Computed values

ZrTi3Si2Ge2 in Pm, #6, at 12 GPa by r2SCAN -> average volume per atom 15.0 Å³/atom
CsReN2F2 in C2/c, #15 by PBEsol -> average volume per atom 18.7 Å³/atom
B3NPAs in P3m1 by r2SCAN -> average volume per atom 10.5 Å³/atom
SnGe2Si2 in R3m by PET-OMAD-S (machine-learned potential) -> average volume per atom 23.7 Å³/atom
CaCd2As2 in P-3m1 by PBEsol+D3(BJ) -> average volume per atom 22.4 Å³/atom; vs experiment: volume = 23.99 Å³/atom (diffraction)
Ge4S3Se5 in C2, #5, +2% biaxial strain in the (001) plane by PBE -> average volume per atom 29.1 Å³/atom
MnNi2Si in Fm-3m by PBE -> average volume per atom 11.6 Å³/atom
La2LuNbO7 in Ama2, #40 by LDA -> average volume per atom 13.4 Å³/atom
Hf2TiS3Se3 in P3m1 by MACE-MPA-0+D3(BJ) (machine-learned potential) -> average volume per atom 21.8 Å³/atom
SbAl3PAs3 in Pm, #6 by PET-OMAD-S (machine-learned potential) -> average volume per atom 22.9 Å³/atom
HfMo2N3 in P-6m2, #187, +2.4% biaxial strain in the (0001) plane by PBEsol -> average volume per atom 10.7 Å³/atom
Ga2InPSb2 in P3m1 by PET-OMat-S (machine-learned potential) -> average volume per atom 29.0 Å³/atom
orthorhombic MgGeN2, -0.75% biaxial strain in the (001) plane by PET-OMat-S (machine-learned potential) -> average volume per atom 12.0 Å³/atom
LaRu3Si2 in P6/mmm, #191, -0.8% biaxial strain in the (0001) plane by MACE-MPA-0 (machine-learned potential) -> average volume per atom 16.9 Å³/atom; vs experiment: unstrained LaRu3Si2 (P63/m): volume = 16.55 Å³/atom (diffraction)
InAlP2 in P-4m2, #115, -0.5% uniaxial strain along [110] by PET-OMAD-S+D3(BJ) (machine-learned potential) -> average volume per atom 22.1 Å³/atom
Hg3SSeTe in P3m1, #156 by Stillinger-Weber (force field) -> average volume per atom 28.7 Å³/atom
YLuAl2O6 in I-42m, at 20 GPa by PBE -> average volume per atom 9.3 Å³/atom
PbGe2SnTe5 in P3m1, #156, at 0.5 GPa by rev-vdW-DF2 -> average volume per atom 29.7 Å³/atom
4H-SiC in P63mc, #186, started as P63mc by PET-MAD-S 1.6+D3(BJ) (machine-learned potential) -> average volume per atom 10.2 Å³/atom; vs experiment: SiC (R3m): volume = 10.36 Å³/atom (diffraction)
SiSn in P3m1 by PBE -> average volume per atom 27.9 Å³/atom
SnSi5 in P3m1, +1.2% biaxial strain in the (0001) plane by LDA -> average volume per atom 22.0 Å³/atom
La3ScIn4 in I4mm by PBE -> average volume per atom 29.2 Å³/atom
NbMo3S7Se in P3m1, #156, at 4 GPa by GFN1-xTB (tight binding) -> average volume per atom 16.5 Å³/atom
TaWCo6 in P-6m2, #187 by PBEsol -> average volume per atom 11.3 Å³/atom
SrC2N2Te2 in C2/c by PBEsol -> average volume per atom 23.0 Å³/atom
TiZr2O6 in Immm, #71 by PBE -> average volume per atom 10.6 Å³/atom
HfSnTe3S in Pm, #6 by PBE+D3(BJ) -> average volume per atom 29.1 Å³/atom
GaAlSb2 in P-4m2, #115 by PET-OMAD-S (machine-learned potential) -> average volume per atom 28.8 Å³/atom
2H-ZnSe, +1% biaxial strain in the (0001) plane by PBEsol+D3 -> average volume per atom 22.7 Å³/atom; vs experiment: unstrained ZnSe (P63mc): volume = 22.39 Å³/atom (diffraction)
SnSiO4 in Cmmm, +0.75% biaxial strain in the (001) plane by PET-OMat-S (machine-learned potential) -> average volume per atom 10.3 Å³/atom
WMoTe4 in P-6m2, #187 by rev-vdW-DF2 -> average volume per atom 25.4 Å³/atom
HfNbCN in P4/mmm, #123, +1.5% biaxial strain in the (001) plane by SevenNet-0 (machine-learned potential) -> average volume per atom 11.9 Å³/atom